Benchmark for Na3Ca3AlSb4 (P63mc)

Lattice constant a
- calculated, DFT (r2SCAN): 10.03 Å
- lab: 10.012 Å (200 K, diffraction)

Volume
- calculated, r2SCAN+rVV10: 29.67 Å³/atom
- calculated, HSE06+D3: 28.03 Å³/atom
- lab: 30.01 Å³/atom (200 K, diffraction)

Lattice constant c
- calculated, DFT (r2SCAN): 7.608 Å
- lab: 7.604 Å (200 K, diffraction)